ScInSi2Te6 in R3 by r²SCAN => mean electron mass 0.49 electron masses
Pt2CuZn in Fm-3m by PBEsol => net moment 0.00 μB per atom
LaRhGe2 in Cmcm by PBEsol with the coupling to phonons => Sommerfeld coefficient γ 6.74 mJ/(mol K²)
AlLuCO in P-3m1, no. 164 by r²SCAN => computed band gap 0.79 eV
rubidium erbium oxide (RbErO2) in R-3m, no. 166 by r²SCAN (remark: 4f moments left out) => net moment 0.00 μB per atom
CdCs2Cl2F2 in I4/mmm, no. 139 by r2SCAN+rVV10 => energy of formation -2.42 eV per atom
cesium vanadium iodide (CsVI3) in Pm-3m, no. 221 by r2SCAN+rVV10 => net moment 0.00 μB per atom
sodium silver antimonide (Na2AgSb) in Cmcm, no. 63 by r2SCAN+rVV10 => computed Kane energy of the transition across the least direct gap 1.02 eV, computed height of the onset of absorption above the band gap 0.43 eV
TlCuS in P4/nmm by r²SCAN => net moment 0.00 μB per atom
SrZn2N2 in P-3m1 by r2SCAN+rVV10 => bulk modulus 126 GPa
Ti2O5C2N2 in P-1, no. 2 by r2SCAN, of the electrons alone, at long wavelengths => birefringence 0.422, refractive index 2.185
half-Heusler SnPtTh by r²SCAN (remark: without LO-TO splitting) => top optical phonon 142 cm⁻¹
lithium gold sulfide (Li3AuS2) in Ibam, no. 72 by r2SCAN+D4 => energy of formation -1.17 eV per atom
KSeCN in P-1, no. 2 by r2SCAN+rVV10 => net moment 0.00 μB per atom
Ac2O2Te in Amm2, no. 38 by r2SCAN+rVV10 => density-of-states mass of the electrons 2.70 mₑ, electron mass in the lightest direction 0.73 mₑ, electron mass in the heaviest direction 3.74 mₑ, electrons' distance to the next band at their edge 0.88 eV, density-of-states mass of the holes 2.50 mₑ, hole mass in the lightest direction 0.25 mₑ
KCu8Se8 in P-3m1 by r2SCAN+rVV10 => density 5.74 g/cm³, cohesive energy 3.57 eV/atom, states at Fermi level 0.63 per eV per atom
ZrTiRh in I4mm by r2SCAN+rVV10 => density 7.84 g/cm³, energy above competing phases 80 meV/atom, cohesive energy 6.16 eV/atom, states at Fermi level 0.61 per eV per atom
MgLi2GeO4 in Pmn2_1, no. 31, temperature: 300 by Boltzmann equation in PET-MAD, on a structure that the potential relaxed and DFT didn't => share of the lattice thermal conductivity that is tunnelling between modes at 300 K by the Boltzmann equation in a learned potential 2 %, share of the heat-carrying phonons' scattering that is by four-phonon collisions at 300 K by the Boltzmann equation in a learned potential 4 %, free path beyond which half of the heat is carried at 300 K by the Boltzmann equation in a learned potential 53.1 nm
B2 NaCl in Pm-3m, no. 221 by r2SCAN+rVV10 => static permittivity 12.4 [lab value: NaCl (rock-salt, Fm-3m): static permittivity = 5.62]
Lu-Hf-Pb compound LuHfPb in P4/nmm, no. 129 by r²SCAN => energy above competing phases 8 meV/atom
thorium iridium silicide (Th2IrSi3) in Imm2, no. 44 by r²SCAN => density 9.92 g/cm³, energy above competing phases 41 meV/atom, cohesive energy 6.48 eV/atom, states at Fermi level 0.48 per eV per atom
PdCu4Al2 in I4/mmm, wavelength: 800, thickness: 10 by PBEsol => yellowness b* 18, chroma C* 18, share of sunlight that a flat surface absorbs 26 %, transmittance of daylight through a film 10 nm thick 43 %, width of the hyperbolic range of photon energy 0.00 eV, contrast of the reflectance between polarisations at 800 nm 5 points
ytterbium copper silicide (YbCuSi) in P6_3/mmc, no. 194 by r²SCAN (remark: the magnetic order is undecided) => largest atomic moment 0.38 μB, magnetisation 0.00 T, size of the spin polarisation at Fermi level 0.0 %, lead of parallel spins over the best other order -2 meV per magnetic atom
Y-Pd-Pb compound YPd6Pb in Fm-3m, no. 225 by PBEsol => resistivity at 300 K of a square wire 8 nm wide 27.3 μΩ cm
palladium silver germanide (Pd7Ag4Ge6) in Im-3m, no. 229 by a learned potential, quasi-harmonic to first order, on a structure that the potential relaxed and DFT didn't => thermal expansion along c at 300 K by a learned potential 15.1 10⁻⁶/K
zinc fluoride (ZnF2) in Pa-3, no. 205 by r²SCAN => volume 10.5 Å³ per atom [lab value: ZnF2 (P42/mnm): volume = 11.56 Å³/atom (293 K, diffraction)]
TlSnBrF2 in Amm2 by rev-vdW-DF2 => energy of formation -1.63 eV per atom
cesium copper zinc sulfide (CsCuZnS2) in I-4m2, no. 119 by HSE06 => computed band gap 2.69 eV
strontium oxide (SrO2) in I4/mmm, no. 139 by r²SCAN => density 4.76 g/cm³, energy above competing phases 9 meV/atom, cohesive energy 4.58 eV/atom [lab value: density = 4.78 g/cm³]
yttrium cobalt silicide (YCoSi2) in Cmcm, no. 63 by isotropic Eliashberg theory in PBEsol => superconducting temperature by isotropic Eliashberg theory 1.0 K
PtBeSi in F-43m by r²SCAN => volume 14.3 Å³ per atom
vacancy-ordered double perovskite K2PdCl6 in Fm-3m, temperature: 600, doping: 21 by scattering in proportion to the density of states in r2SCAN with spin-orbit coupling => Seebeck coefficient with 10²¹ electrons per cm³ at 600 K, with scattering in proportion to the density of states -27 μV/K, Seebeck coefficient with 10²¹ holes per cm³ at 600 K, with scattering in proportion to the density of states 166 μV/K